Crystal	Space group	Case	Theory	Volume [Å³/atom]	experimental value
ScIn2GaN4	Cm	at 2.5 GPa	PET-OMAD-S (machine-learned potential)	13.9	-
orthorhombic chromium diantimonide (CrSb2)	Pnn2, No. 34	-1.2% uniaxial strain along [010]	DFT-PBEsol	21.8	unstrained CrSb2 (Pnnm): volume 22.59 Å³/atom (diffraction)